Zr₂Zn₃In [Fmmm] by r²SCAN => abs. cross section per particle volume (small sphere in water, 400–700 nm) 15 μm²/μm³, abs. cross section per particle volume (small sphere in water, 700–1350 nm) 5.3 μm²/μm³
SrLa2Mg [P4mm] by r²SCAN => magnetization 0.043 T, spin polarisation at the Fermi level -21 %
BaMg₂Zn₄Al [R3̄m] by r²SCAN => imaginary dielectric function ε_2 (interband only) at 0.5 eV 59, imaginary dielectric function ε_2 (interband only) at 0.75 eV 52, imaginary dielectric function ε_2 (interband only) at 1 eV 34, imaginary dielectric function ε_2 (interband only) at 1.25 eV 24, imaginary dielectric function ε_2 (interband only) at 1.5 eV 31, imaginary dielectric function ε_2 (interband only) at 2 eV 24
Mn [Cmcm] by r²SCAN => modulus of rigidity 47.9 GPa, modulus of elasticity 117 GPa, Poisson's ratio 0.23, crystallographic density D_x 6.21 g/cm3, bulk modulus 70.4 GPa, universal anisotropy index (5G_V/G_R + K_V/K_R − 6) 0.62 [experiment: Mn (I-43m): shear modulus = 76.52 GPa (298 K), Young's modulus = 201 GPa (293 K), density = 7.39 g/cm³ (298 K), bulk modulus = 131 GPa (powder, X-ray diffraction in a diamond anvil cell to 42 GPa); Mn (cubic): Poisson's ratio = 0.24]